Computed values

Experimentally, Zn0.5Cd0.5Se (alloy, F-43m) at ambient pressure has a band gap of 2.1 eV (experimental value quoted from Adachi's 2009 compilation).
Task: estimate the r2SCAN meta-GGA result for ordered Zn<sub>0.5</sub>Cd<sub>0.5</sub>Se (Cm) (at 1 GPa).
Answer: theoretical bandgap energy 1.36 eV

Task: estimate the TPSS result for wurtzite CdSe (P63mc) (-1% biaxial strain in the (10-10) plane).
Answer: strain energy per atom 1.245 meV/atom and average of the two in-plane principal stresses (tension taken as positive) -0.629 GPa

Task: estimate the HISS result for montroydite (HgO) (Pnma) (+1% biaxial strain in the (001) plane).
Answer: theoretical lowest direct bandgap 3.722 eV

Q: What does rVV10 give for CSe (P213)?
A: The mass density is 2.913 g/cm3, the mean distance to the closest neighbouring atom is 1.706 Å, the unit-cell parameter a is 5.920 Å and the d<sub>avg</sub> (Se site to first-shell neighbours) is 1.706 Å.

Task: estimate the HSE06 hybrid DFT result for Ba<sub>2</sub>As (I4/mmm) (+3% biaxial strain in the (100) plane).
Answer: near-Fermi-level density of states (DOS, window half-width ≈ 0.2 eV) 0.347 states/eV per atom, strain energy per atom 14.90 meV/atom and average of the two in-plane principal stresses (tension taken as positive) 2.011 GPa

Task: estimate the DFT (PBEsol) result for BaHBrCl (Pm) (at 1 GPa).
Answer: softest optical mode frequency at q = 0 (negative if unstable) 47.08 cm^-1

Q: What does B1WC give for RuAsS (P2<sub>1</sub>/c) (on the lattice of RuAsSe)?
A: The theoretical lowest direct bandgap is 1.930 eV.

Task: estimate the AM05 result for Sc<sub>6</sub>NiPd<sub>2</sub>Zn<sub>3</sub> (Cmmm).
Answer: theoretical bandgap energy 0.00 eV

Task: estimate the DFT (PBEsol) result for LaIr (Cmcm).
Answer: near-Fermi-level density of states (DOS, window half-width ≈ 0.2 eV) 0.305 states/eV per atom, Fermi velocity averaged over the Fermi surface 3.112 10⁵ m/s, direction-averaged ω<sub>p</sub> 2.280 eV and directionally averaged resistivity–mean free path product 49.79 10⁻¹⁶ Ω m²

Q: What does HSE06 hybrid DFT give for ordered Ga<sub>0.25</sub>Sc<sub>0.25</sub>In<sub>0.5</sub>N (Cm) (+2% biaxial strain in the (100) plane) (remark: without LO-TO splitting)?
A: The maximum zone-center phonon frequency (no LO-TO splitting) is 611 cm^-1.

Measurements on unstrained ZnTe (zinc blende, F-43m) find a highest zone-centre phonon of 177 cm⁻¹ (single crystal, 300 K, off-resonance Raman).
Task: estimate the PBEsol+D3(BJ) result for wurtzite ZnTe (P63mc) (+3% biaxial strain in the (11-20) plane) (remark: without LO-TO splitting).
Answer: maximum zone-center phonon frequency (no LO-TO splitting) 192 cm^-1

Task: estimate the DFT (PBEsol) result for NaGaH (R-3m).
Answer: G<sub>Hill</sub> 21.87 GPa, Hill-averaged Young's modulus 53.07 GPa, elastic constant C<sub>11</sub> 72.49 GPa, elastic constant C<sub>12</sub> 14.50 GPa, elastic constant C<sub>13</sub> 13.55 GPa and elastic constant C<sub>33</sub> 52.74 GPa